Computed values

Compound, Symmetry, Case, Method, Remark, Result, lab value
Ga₃AlN₃P, "R3m, No. 160", -, GGA-PBEsol, -, atomic volume 13.1 Å^3/atom, -
WRu₂Si, "P4/mmm, No. 123", -, GGA-PBEsol, -, C13 238.6 GPa; C33 448.7 GPa; C44 164.0 GPa; ħω_p (directional average) 6.243 eV; basal-plane Drude plasma energy ħω_p 7.039 eV; c-axis unscreened plasma energy 4.223 eV, -
ordered Ga₀.₂Al₀.₈P₀.₄As₀.₆, "I4̄m2, No. 119", -, DFT-LDA, without LO-TO splitting, highest phonon wavenumber at q = 0 (without LO–TO splitting) 439 cm-1, -
AgCu₂, "P6₃/mmc, No. 194", -, MACE-MPA-0 (machine-learned potential), -, lowest zone-center optical phonon frequency (negative if imaginary) 43.67 cm-1, -
B₆As₃PSb₂, "P1, No. 1", -, GGA-PBEsol, -, empirical Vickers hardness estimate 17.44 GPa; polycrystalline longitudinal sound velocity 7.270 km/s; polycrystalline transverse sound velocity 4.630 km/s; θ_D from the mean sound velocity 621.6 K, -
HfVS₂Se₂, "C2/m, No. 12", -, GGA-PBEsol, -, electronic DOS in a window of about ±0.2 eV centered on the Fermi energy 0.459 states/eV per atom; electron spin polarization in an energy window around E_F 83.07 %; maximum atom-resolved spin moment 1.380 μB, -
Cs₂NaAlF₆, "Fm3̄m, No. 225", -, HSE06@PBE, -, calculated minimum direct energy gap 9.328 eV, -
LaBr₂I, "Cmcm, No. 63", -, HSE, doubtful: it relaxed to a cell whose proportions differ from the given one's by over 8%, calculated band gap 3.55 eV, -
BaAu₂Ga₂, "I4/mmm, No. 139", -, HSEsol, -, electronic DOS in a window of about ±0.2 eV centered on the Fermi energy 0.464 states/eV per atom, -
Cs₂ZnTiTe₄, "I4̄2m, No. 121", -, r²SCAN, -, atomic volume 37.9 Å^3/atom, -
ordered Ba₂CuSb₁.₅P₀.₅, "Cm, No. 8", -, GGA-PBEsol, -, lowest zone-center optical phonon frequency (negative if imaginary) 52.65 cm-1, -
Ca₃GaAsO₃, "P6₃/mmc, No. 194", -, r²SCAN, -, formation energy from the elements -2.12 eV/atom, -
ZrTiSn2S2Se6, Cm, -, PET-MAD-S 1.6+D3(BJ) (machine-learned potential), doubtful: the cell and its end members may not have kept one structure, formation energy referenced to the P3m1 phases of TiSnSSe₃ and ZrSnSSe₃ 3.384 meV atom⁻¹, -
ordered PbSe₀.₅Te₀.₅, "Pmm2, No. 25", +0.8% strain applied along the [010] axis, DFT-LDA, -, lowest zone-center optical phonon frequency (negative if imaginary) -42.68 cm-1, -
TiRh, "Cmmm, No. 65", -, optB88-vdW, -, atomic volume 14.9 Å^3/atom, TiRh (P4/mmm): volume = 14.95 Å³/atom (diffraction)
ordered Rb₀.₇₅K₀.₂₅NaS, "I4mm, No. 107", -, MACE-MPA-0 (machine-learned potential), -, bulk modulus 24 GPa, -
SrCoO₆I, "P312, No. 149", -, r2SCAN+rVV10, -, atomic volume 13.0 Å^3/atom, -
SrInAlTe4, P4/nbm, -, GGA-PBEsol, -, bulk modulus 25 GPa, -
ordered Ta₀.₂₅Nb₀.₇₅S₂, "C2/m, No. 12", -, r2SCAN+D3(BJ), -, electronic DOS in a window of about ±0.4 eV centered on the Fermi energy 0.504 states/eV per atom, -
BiSb₃SeTe₅, "Pm, No. 6", -, B1WC, -, calculated minimum direct energy gap 0.524 eV, -
MgGeSnS₃, "P3m1, No. 156", -, EV93, -, harmonic mean of the directional hole effective masses 0.246 m_e, -
NbZr₂C, "Cmcm, No. 63", +3% isotropic strain within the (010) plane, GGA-PBEsol, -, atomic volume 16.8 Å^3/atom, -
Ba₂ZnH₆, "P3̄m1, No. 164", -, PBEsol+D3(BJ), -, atomic volume 12.2 Å^3/atom, -
MgTe, R-3m, +0.5% biaxial strain in the (0001) plane, DFT-LDA, -, calculated band gap 1.92 eV, unstrained MgTe (phase not stated): band gap = 3.49 eV
CuSb₂, "Pnnm, No. 58", -, GGA-PBEsol, -, bulk modulus 79 GPa, -
Cd₆Si₂N, "Fm3̄m, No. 225", -, r²SCAN, -, ρ 7.109 g/cm3; mean NN distance 2.498 Å; unit cell dimension a 8.861 Å; mean first-shell distance ⟨R⟩ for the Cd site 2.316 Å, -
Ni₂AuGa, "Fm3̄m, No. 225", -, HSE, -, formation energy from the elements -0.16 eV/atom, -
ordered In₀.₅Ga₁.₅Se₂Te, "Cm, No. 8", -, GGA-PBEsol, -, atomic volume 27.8 Å^3/atom, -
FePd₂Cu, "Fmmm, No. 69", -, r²SCAN, -, net spin moment 0.98 μB per atom, -
scandium trichloride (ScCl₃), "R3̄, No. 148", -, rVV10, -, max. Γ phonon freq. (computed cell) 342.2 cm-1, -
Ca₂LaSi₆, "P6/mmm, No. 191", -, HSE, doubtful, electronic DOS in a window of about ±0.2 eV centered on the Fermi energy 0.478 states/eV per atom, -
ScNi₂P₂, "P3̄m1, No. 164", -, r²SCAN, -, atomic volume 14.3 Å^3/atom, -